First-principles data

When the (100) surface of Ni2CuSn [Ama2] (8.6 Å film) is calculated with PBE, the electronic DOS in a window of about ±0.2 eV centered on the Fermi energy is 0.708 states/eV per atom.

When a (010)-oriented surface of InAlO3 [Cc] (9.2 Å thick film) is calculated with PBE, the average distance from each atom to its closest neighbor is 1.811 angstrom, the height difference between the highest and lowest nuclei in the film is 8.169 angstrom and the minimum distance between any two atoms is 1.703 angstrom.

When a (010)-oriented surface of CuAl3 [C2/m] (5.6 Å thick film) is calculated with PBEsol, the average distance from each atom to its closest neighbor is 2.588 angstrom, the height difference between the highest and lowest nuclei in the film is 4.272 angstrom and the minimum distance between any two atoms is 2.526 angstrom.

We ran PBE+D3(BJ) on InS [R3m] and found that its theoretical largest gap near E_F is 0.754 eV and its theoretical energy gap between occupied and unoccupied states is 0.754 eV. In the lab, InS (orthorhombic, Pnnm) shows a band gap of 2.11 eV (single crystal, 10 K, optical absorption).

When the (11-20) surface of SnPbSTe [R3m] (6.6 Å film) is calculated with PBE, the average distance from each atom to its closest neighbor is 2.742 angstrom, the height difference between the highest and lowest nuclei in the film is 4.609 angstrom and the minimum distance between any two atoms is 2.553 angstrom.

We ran MACE-MPA-0 (machine-learned potential) on the (10-10) surface of TiNb2CN2 [P-3m1] (10.7 Å film) and found that its E_surf is 2.18 J/m².

We ran r2SCAN on N replacing O (next to 1 Hf and 2 W) in HfW2TiO8 [Cmmm] (1 in every 16 substituted) and found that its lattice parameter a is 6.675 angstrom, its cell length b is 6.896 angstrom, its unit-cell parameter c is 5.924 angstrom, its mean dopant–neighbour distance over the 3 closest atoms is 2.049 angstrom and its relative change in mean atomic volume is 0.070 %.

We ran RPBE on a (001)-oriented surface of HfSe2 [P21/c] (13.2 Å thick film) and found that its theoretical band gap is 1.01 eV. In experiments on bulk HfSe2 (1T octahedral layered, P-3m1), the band gap is 1.13 eV.